First-principles data

Within DFT (r2SCAN), HfSiCSn (space group #160) is found to have a N(E) within ~0.2 eV of EF of 0.512 states/eV per atom and an average electron speed at the Fermi level of 3.643 10⁵ m/s.
Within PET-OMat-S (machine-learned potential), Nb4AlC3 (space group #194) is found to have an atomic volume of 13 Å³ per atom.
alpha-bismuth triborate (space group #5) was studied in MACE-MPA-0 (machine-learned potential), where its ΔHf equals -2.3 eV/atom.
cubic barium titanate (at 3 GPa) was studied in DFT (PBE), where its atomic volume equals 13 Å³ per atom. As measured, BaTiO3 (Pm-3m) at ambient pressure has a volume of 12.86 Å³/atom (diffraction).
Within DFT (PBE), antiperovskite Sc3SnC is found to have an atomic volume of 19 Å³ per atom.
Sr2ZrTiO6 (space group #123) was studied in DFT (PBEsol) (remark: doubtful: it includes the strain energy of another functional's geometry), where its ΔHf equals -3.3 eV/atom.
Si5C4Ge (space group Cm) (+2.4% biaxial strain in the (001) plane, other dimensions held) was studied in DFT (PBEsol), where its N(E) within ~0.2 eV of EF equals 0.096 states/eV per atom and its avg. in-plane stress (+ = tension) equals 8.894 GPa.
Within PET-OMAD-S (machine-learned potential), GeSiO4 (space group P21/c) is found to have an atomic volume of 9 Å³ per atom.
Ni4TiSi3 (space group #146) was studied in DFT (r2SCAN), where its N(E) within ~0.2 eV of EF equals 0.627 states/eV per atom.
Within DFT (PBEsol), O3-NaCrO2 (space group R-3m) (remark: not the ground state) is found to have a calculated energy gap of 1.2 eV.
A 2D sheet of gallium selenide (GaSe) was studied in DFT (PBEsol), where its calculated minimum direct energy gap equals 2.214 eV.
Within DFT (PBE), TbFe4Cd (space group #194) is found to have an atomic volume of 15 Å³ per atom.
Within DFT (PBE), BaSrHf2O6 (space group P4/mmm) is found to have a calculated minimum direct energy gap of 3.884 eV.
Nb3AsP2 (space group Cm) (Cm order with 25% unlike pairs) was studied in DFT (PBEsol), where its N(E) within ~0.4 eV of EF equals 0.276 states/eV per atom and its total energy with respect to the Cm configuration with 42% unlike-atom pairs equals -4.100 meV/atom.
KTlCl2 (space group #164) was studied in DFT-LDA (remark: without LO-TO splitting), where its maximum zone-center phonon frequency (no LO-TO splitting) equals 169 cm^-1.
GeSSe (space group #156) was studied in rSCAN (remark: doubtful: the gap is so narrow that the bands may be inverted), where its hole effective mass (harmonic mean over directions) equals 0.511 m_0.
Within DFT (PBEsol), B2 MgAg (space group #221) is found to have a N(E) within ~0.2 eV of EF of 0.280 states/eV per atom, an average electron speed at the Fermi level of 12.72 10⁵ m/s and a melting temperature of 1100 K. As measured, it has a melting point of 820 °C.
Li2TaNbO6 (space group C2) was studied in SevenNet-0 (machine-learned potential), where its minimum optical phonon frequency ω_min at the Γ point (imaginary modes negative) equals 26.14 cm^-1.
Within DFT (PBEsol), ordered Sn0.5Ge0.5S (space group #166) is found to have a ΔHf of -0.4 eV/atom.
ordered Ta0.4Nb0.6N (space group #187) ((0001) biaxial strain, ε∥ = +2.4%, ε⊥ = 0) was studied in SevenNet-l3i5 (machine-learned potential), where its strain energy equals 30.30 meV/atom and its avg. in-plane stress (+ = tension) equals 17.42 GPa.
TiSn2SiO8 (space group #12) was studied in DFT (PBE), where its ΔHf equals -2.1 eV/atom.
YIn3N4 (space group #47) was studied in DFT (PBEsol), where its ΔHf equals -0.4 eV/atom.
Rb5Fe2VO6 (space group #122) was studied in DFT (r2SCAN), where its largest single-site spin moment (m_max) equals 3.470 μ_B.
monoclinic sodium carbonate was studied in revPBE+D3 (remark: doubtful), where its hole effective mass (harmonic mean over directions) equals 3.284 m_0.